With HSE06, we obtain for Fe2O3 [C2/m] a maximum local magnetic moment of 3.96 μB, a magnetization of 0.00 T and a magnetic energy difference ΔE = E_other − EFM (lowest-energy other order) of -245 meV per magnetic atom. Measurements on Fe2O3 (maghemite) find a saturation magnetisation of 0.52 T. Measurements on Fe2O3 (α, corundum, R-3c) find an ordered moment of 5 μB (for Fe, approximate, neutron diffraction).
Calculations on Hf2CrCo20B6 [#225] with r2SCAN (remark: the magnetic order is undecided) yield a maximum local magnetic moment of 2.64 μB, a magnetization of 1.13 T, an unsigned degree of spin polarisation at EF of 23 % and a magnetic energy difference ΔE = E_other − EFM (lowest-energy other order) of 1.2 meV per magnetic atom.
Calculations on spinel ZnFe2O4 [#227] with r2SCAN+U yield a maximum local magnetic moment of 4.01 μB, a magnetization of 0.00 T and a magnetic energy difference ΔE = E_other − EFM (lowest-energy other order) of -6 meV per magnetic atom. Experimentally, it has an ordered moment of 3 μB (single crystal, for Fe, 6 K, single-crystal neutron diffraction). Experimentally, ZnFe2O4 (spinel, Fd-3m) has a saturation magnetisation of 0.276 T (film, nanostructure, sputtered, annealed 300 C in air, nanocrystalline, cation-disordered, field in plane).
With r2SCAN+U, we obtain for LiLaCu2O4 [#139] a maximum local magnetic moment of 0.55 μB, a magnetization of 0.00 T and a magnetic energy difference ΔE = E_other − EFM (lowest-energy other order) of -145 meV per magnetic atom.
With r2SCAN+U, we obtain for Ba2CuTeO6 [Cmc21] a maximum local magnetic moment of 0.67 μB, a magnetization of 0.00 T and a magnetic energy difference ΔE = E_other − EFM (lowest-energy other order) of -4.5 meV per magnetic atom.
Calculations on CoRhIrS4 [#74] with r2SCAN+rVV10 yield a maximum local magnetic moment of 2.09 μB, a magnetization of 0.00 T and a magnetic energy difference ΔE = E_other − EFM (lowest-energy other order) of -101 meV per magnetic atom.
Calculations on orthorhombic perovskite CaCoO3 [Pnma] with r2SCAN yield a maximum local magnetic moment of 2.06 μB, a magnetization of 0.00 T, an unsigned degree of spin polarisation at EF of 0.00 % and a magnetic energy difference ΔE = E_other − EFM (lowest-energy other order) of -16 meV per magnetic atom.
Calculations on AlZrV2O6 [#146] with r2SCAN yield a maximum local magnetic moment of 1.83 μB, a magnetization of 0.00 T and a magnetic energy difference ΔE = E_other − EFM (lowest-energy other order) of -7 meV per magnetic atom.